Computed values

Compound & Space group & System & Theory & Theoretical bandgap [eV] & lab value \\
\hline
SiC (carborundum) & Imm2 & (010)-plane biaxial strain: +1.5% & PBE0 & 1.92 & unstrained SiC (4H, P63mc): band gap = 3.26 eV (indirect) \\
ZrSn$_2$SSe$_5$ & P3m1 & - & rVV10 & 0.27 & - \\
Cu$_2$SiS$_3$ & Imm2 & - & HISS+SOC & 1.69 & Cu2SiS3 (Cc): band gap = 2.56 eV (powder) \\
Ca$_2$AuAs & R3m & - & hybrid DFT (HSE06) & 0.60 & - \\
BeZn$_2$Te$_3$ & P3m1 & under an applied pressure of 1.5 GPa & hybrid DFT (HSE06) & 2.71 & - \\
Ba$_3$HfTi$_2$O$_9$ & P$\bar{3}$m1 & - & DFT (LDA) & 2.07 & - \\
Ta2CoAl3 & R-3m & +1% uniaxial strain along [11-20] & WC & 0.00 & - \\
W$_2$SeS$_2$Te & Cm & -0.5% uniaxial deformation along [001] & hybrid DFT (HSE06) & 0.94 & - \\
YIn$_2$AlN$_4$ & Pm & lattice fixed to that of YGa$_2$AlN$_4$ & hybrid DFT (HSE06) & 2.36 & - \\
Fr2CsK3Br6 & C2/m & - & hybrid DFT (HSE06) & 5.20 & - \\
IrAg$_7$ & Fm$\bar{3}$m & - & optB86b-vdW & 0.00 & - \\
InAl$_2$B$_2$N$_5$ & Imm2 & uniaxial ε_[001] = +3%, ε$_⊥$ = 0 & DFT (LDA) & 2.01 & - \\
Ba$_3$SrTa$_2$O$_9$ & P$\bar{3}$m1 & - & hybrid DFT (HSE06) & 5.05 & - \\
ScTaP$_2$ & R$\bar{3}$m & lattice fixed to that of ScZrP$_2$ & HSEsol+SOC & 0.00 & - \\
TiVW$_2$ & Cmmm & - & optB88-vdW & 0.00 & - \\
MgCr2SnO6 & R3 & on the lattice of MnCr2SnO6 & PBEsol+DMFT & 2.80 & - \\
SrCaAuP & F$\bar{4}$3m & - & N12-SX & 0.77 & - \\
Mg3ZnO4 & P-43m & - & hybrid DFT (HSE06) & 4.45 & - \\
CaZrN$_2$ & R$\bar{3}$m & - & r2SCAN+SOC & 0.81 & - \\
Ga3AlP2Sb2 & R3m & - & HLE17 & 0.00 & - \\
Ti$_5$Zr & P$\bar{6}$2m & - & hybrid DFT (HSE06) & 0.00 & - \\
Cs$_2$Pt (caesium platinide) & Fm$\bar{3}$m & - & hybrid DFT (HSE06) & 2.04 & - \\
Ba$_2$Cd$_2$Au$_4$ZnCu & C222 & - & OFR2 & 0.00 & - \\
orthorhombic indium orthovanadate & - & - & DD-PBE0 & 5.57 & - \\